Crystal; Space group; System; expt.; Theory; Remark; Result
TaK2FrO4; No. 121; -; -; PET-MAD-S 1.6 (machine-learned potential); -; volume per atom 22 Å³ per atom
Ga5AlP6; Pmm2; -; -; r2SCAN; -; "density ρ 3.826 g/cc; mean NN distance 2.361 Å; a 3.859 Å; lattice parameter b 11.58 Å; lattice parameter c 5.455 Å; ⟨dNN⟩ (P site, 4-fold coordination) 2.363 Å"
Be2SSe; I-42d; -; -; PBEsol; -; compression modulus 88 GPa
CdBaO2; No. 152; -; -; PBEsol; -; theoretical minimum vertical band gap 1.692 eV
Nb3Cu; Cmmm; -; -; rev-vdW-DF2; -; volume per atom 17 Å³ per atom
Ca2Au; Cmce; -; -; HSE06; -; ΔEf -0.4 eV/atom
AlInS2; No. 2; -; -; WC; -; ΔEf -0.9 eV/atom
AgGaSeTe; Cc; at 6 GPa; -; PBEsol; -; volume per atom 25 Å³ per atom
TaAsO5; P4/nmm; -3.6% uniaxial strain along [110]; -; optB88-vdW; -; "E_strain 7.578 meV per atom; axial stress under uniaxial loading (tensile positive) -5.133 GPa"
Ca4PBiBr2; No. 10; -; -; HSE06; -; theoretical electronic band gap 1.3 eV
β-arsenic telluride; No. 166; (0001) in-plane biaxial strain of +0.8%; unstrained As2Te3 (C2/m): volume = 28.25 Å³/atom (diffraction); PET-OMAD-S+D3(BJ) (machine-learned potential); -; volume per atom 26 Å³ per atom
δ′-Ti2N; I41/amd; -1% biaxial strain in the (001) plane; -; HSE06; without LO-TO splitting; top zone-centre optical mode 671 cm^-1
BaSeBr; No. 71; uniaxially strained by -4.5% along [010], zero transverse strain; -; r2SCAN; without LO-TO splitting; top zone-centre optical mode 270 cm^-1
Au4Nb; No. 87; -; -; HSEsol; -; lowest optical phonon frequency at Γ (imaginary shown as negative) 87.28 cm^-1
InAl3N3As; P3m1; -; -; r2SCAN; -; lowest optical phonon frequency at Γ (imaginary shown as negative) 81.68 cm^-1
Al4N3P; No. 6; -; -; r2SCAN; -; volume per atom 12 Å³ per atom
Ca3Ga2As4; C2/c; -; -; r2SCAN; -; volume per atom 24 Å³ per atom
strontium hexafluorotitanate; No. 166; -; -; MACE-MPA-0 (machine-learned potential); -; volume per atom 14 Å³ per atom
AuAsO2; No. 11; (001) in-plane biaxial strain of +1.6%; -; r2SCAN; doubtful: this method may have relaxed the cell to another structure than the given one; theoretical electronic band gap 1.4 eV
SnHgCu2Se2Te2; No. 42; under uniaxial strain of +1% in the [010] direction; -; HSE06; doubtful; theoretical electronic band gap 0.2 eV
bismuth oxyselenide; No. 139; under uniaxial strain of +0.5% in the [100] direction; -; AM05; -; theoretical electronic band gap 0.4 eV
InCa2KBr6; No. 146; -; -; r2SCAN; -; εs 10
Li2GeTe3; No. 44; -; -; HSE06; -; ΔEf -0.6 eV/atom
Al6P2AsSb3; No. 156; (11-20) in-plane biaxial strain of +1.5%; -; PET-OMAD-S (machine-learned potential); -; lowest optical phonon frequency at Γ (imaginary shown as negative) 35.52 cm^-1
AgNa3Cs2F6; No. 5; -; -; HSE06+BSE; -; binding energy of the lowest zero-momentum exciton 2.221 eV
wurtzite ZnO; P63mc; +0.8% biaxial strain in the (10-10) plane; unstrained ZnO (P63mc): band gap = 3.2 eV (300 K); WC; -; theoretical minimum vertical band gap 0.656 eV
InPt2CdBa; No. 22; -; -; HSE06; -; lowest optical phonon frequency at Γ (imaginary shown as negative) 71.93 cm^-1
Mn2PtFe3; No. 65; -; -; MACE-MPA-0 (machine-learned potential); -; lowest optical phonon frequency at Γ (imaginary shown as negative) 129.2 cm^-1
Al3GaSeTe5; No. 6; -; -; MN12-SX; -; theoretical minimum vertical band gap 1.226 eV
half-Heusler BiNiLu; -; -; -; PBEsol; doubtful: the gap is so narrow that the bands may be crossed or inverted; theoretical minimum vertical band gap 0.283 eV
MgGeN2; I-42d; -2.4% biaxial strain in the (110) plane; MgGeN2 (Pna21): band gap = 4.28 eV (film, optical transmittance); M06-SX; -; theoretical electronic band gap 4.6 eV
TiPt2Se4Te2; P-3m1; -2% uniaxial strain along [11-20]; -; PBEsol; -; net magnetization 0.0 Bohr magnetons per atom